First-principles data

compound; symmetry; case; theory; remark; result; experiment
Cu2InGaO4; C2/m; -; PBE; -; cell volume per atom 13.0 Å³ per atom; -
SrMgO2; No. 166; -; SevenNet-l3i5 (machine-learned potential); -; "c44 59.15 GPa; isotropic Poisson ratio (VRH) 0.283; speed of sound (longitudinal, polycrystalline) 5.778 km s⁻¹; aggregate shear-wave velocity VS 3.177 km s⁻¹; Debye temperature from elastic constants 443.2 K"; -
W3MoO12; No. 38; +2.4% strain along the [010] axis, no transverse cell relaxation; PBE0@PBE; -; computed electronic band gap 2.56 eV; -
EuPb3; No. 123; -; PBEsol; doubtful: the k-mesh, or the interpolation on it, may be too coarse; "mean distance to the closest neighbouring atom 3.428 Å; lattice parameter a 4.864 Å; lattice parameter c 4.831 Å"; -
matlockite-type barium hydride chloride; -; -; PBE; -; cell volume per atom 23.8 Å³ per atom; volume 23.32 Å³/atom (diffraction)
PbGe3Te4; No. 6; -; r²SCAN+rVV10; -; formation energy -0.12 eV per atom; -
ZnTe; F-43m; -; PBE; doubtful; "mean electronic dielectric constant ε∞ 9.134; directionally averaged long-wavelength refractive index 3.022"; electronic permittivity 7.3 (optical dielectric constant), refractive index 2.76 (at 1240 nm, 298 K)
Au4NBr; No. 119; -; PBEsol; -; computed electronic band gap 0.00 eV; -
CsB2C6; Amm2; +1.6% uniaxial strain along [010]; PBE; -; σ (uniaxial, tension positive) 4.556 GPa; -
MoSe2; -; sheet; HSE06; -; electron affinity 3.83 eV; -
In3GaP4; Pmmm; at 1.5 GPa; PBEsol; -; cell volume per atom 19.4 Å³ per atom; -
Mo3WS8; No. 25; under biaxial strain of +1.6% in the (010) plane, other dimensions fixed; GFN1-xTB (tight binding); doubtful: it relaxed to a cell whose proportions differ from the given one's by over 8%; computed electronic band gap 0.77 eV; -
Ag2MgHgAs2S6; No. 1; +0.75% axial strain in the [100] direction; r2SCAN; -; "strain-induced change in total energy 0.198 meV per atom; σ (uniaxial, tension positive) 0.416 GPa"; -
Al4P3As; Cm; +3.6% biaxial strain in the (001) plane; PBE; without LO-TO splitting; maximum zone-center phonon frequency (no LO-TO splitting) 400 cm⁻¹; -
WMoO4; No. 113; -; PET-MAD-S 1.6 (machine-learned potential); -; frequency of the lowest Γ-point optical mode (negative values denote imaginary frequencies) 133.8 cm⁻¹; -
Pb7Se6Te; No. 12; -; PET-OMat-S (machine-learned potential); -; formation energy -0.54 eV per atom; -
AlNbO4 (aluminum niobate); No. 115; -; SevenNet-l3i5 (machine-learned potential); -; cell volume per atom 10.2 Å³ per atom; -
Mg2SiO4 (magnesium orthosilicate); No. 55; at a pressure of 7.5 GPa; PBE+D3(BJ); doubtful: it includes the strain energy of another functional's geometry; H − H(Pnma) 72.86 meV per atom; -
Bi2STe2; -; sheet; PBE+D3(BJ); doubtful; electron affinity 4.89 eV; -
InGaAsBi; R3m; -; PBEsol; -; "c44 19.73 GPa; isotropic Poisson ratio (VRH) 0.300; speed of sound (longitudinal, polycrystalline) 3.440 km s⁻¹; aggregate shear-wave velocity VS 1.839 km s⁻¹; Debye temperature from elastic constants 197.2 K"; -
HfZrMo2N4; No. 8; -; PBEsol; -; "density ρ 10.14 g/cm3; mean distance to the closest neighbouring atom 2.169 Å; lattice parameter a 5.957 Å; b lattice parameter 11.04 Å; lattice parameter c 5.952 Å; angle between the a and c axes of the conventional cell 120.0 degrees"; -
Li2HfO3; C2/m; +2% biaxial strain in the (001) plane; PBEsol; -; computed direct gap Eg,dir 4.520 eV; -
Sr2SeSO6; No. 6; -; MACE-MPA-0 (machine-learned potential); -; bulk modulus 55 GPa; -
WS2 (tungsten disulfide); -; two-dimensional (2D) nanosheet; PBE; -; "mean distance to the closest neighbouring atom 2.428 Å; thickness d from the bottommost to the topmost atom 3.496 Å; lattice parameter a 3.198 Å; b lattice parameter 5.722 Å; average of the 3 shortest interatomic distances from the S site 2.453 Å"; -
LaHg2; No. 191; (0001) biaxial strain, ε = -1%; r2SCAN; -; "N(E) within ~0.2 eV of EF 0.751 states/eV per atom; mean magnitude of the group velocity on the Fermi surface 4.944 10⁵ m/s; strain-induced change in total energy 2.259 meV per atom; average in-plane stress (σxx + σyy)/2 (tensile > 0) -1.289 GPa"; -
In3Ga2Al2As7; No. 160; -; PET-OMat-S (machine-learned potential); -; cell volume per atom 26.2 Å³ per atom; -
In3AlN4; No. 6; +2% axial strain in the [100] direction; PBEsol; -; cell volume per atom 14.2 Å³ per atom; -
GeSi3C3Sn; No. 156; -; rVV10; -; formation energy 0.01 eV per atom; -
Zr3PtSi4; No. 6; -; r2SCAN; -; N(E) within ~0.2 eV of EF 0.471 states/eV per atom; -
Na2TaNbO6; R3; -; PBE; without LO-TO splitting; maximum zone-center phonon frequency (no LO-TO splitting) 904 cm⁻¹; -
Mo4S2SeTe5; No. 6; -; PBE; -; reciprocal of the direction-averaged inverse hole effective mass 1.284 mₑ; -
BVO4; No. 82; +1.6% axial strain in the [110] direction; vdW-DF; doubtful; reciprocal of the direction-averaged inverse hole effective mass 2.689 mₑ; -